DFT results

| crystal | symmetry | system | method | calculated E_gap [eV] | experiment |
|---|---|---|---|---|---|
| CdHgSe2 | P4/mmm | on the lattice of CdHgS2 | r2SCAN+D3(BJ) | 0.0 | - |
| zinc blende magnesium sulfide | - | - | HISS | 5.1 | - |
| ScMn3S4 | R-3m | - | r²SCAN | 0.0 | - |
| Cu3Se2 | R32 | at 16 GPa | HISS | 0.0 | - |
| CdHg3Zn4S8 | P3m1 | - | r²SCAN | 0.7 | - |
| C4H20B4Cl2N2O6 | No. 2 | at p = 3 GPa | revM06 | 7.2 | - |
| CuHfPd2 | No. 123 | - | BEEF-vdW | 0.0 | - |
| AsCuTe | No. 60 | lattice parameters set to CuAsSe values | HSE06 | 0.0 | - |
| Ag2BaSe4Sn | No. 121 | - | LDA | 0.0 | Ag2BaSe4Sn (orthorhombic, I222): band gap 1.42 eV |
| ordered Sc0.4In0.2Ga0.4N | No. 12 | - | B3LYP | 3.7 | - |
| scheelite-type scandium vanadate | - | (001)-plane biaxial strain: +1%, cell clamped out of plane | HSE06 | 4.1 | unstrained ScVO4 (I41/amd): optical gap 3.49 eV (77 K, lowest band of the luminescence excitation spectrum) |
| MgCd3SeSTe2 | Cm | - | BLYP | 0.9 | - |
| Cr5CuSe8 | No. 216 | (001) in-plane biaxial strain of -1.2% | PBEsol+DMFT | 0.0 | - |
| Cs2Hg2Te3 | No. 12 | - | GW (G0W0@r2SCAN) | 1.1 | - |
| Y2Pt6Al | C2/m | - | HSE06 | 0.0 | - |
| CsI4MgRb | No. 63 | - | r2SCAN+rVV10 | 3.2 | - |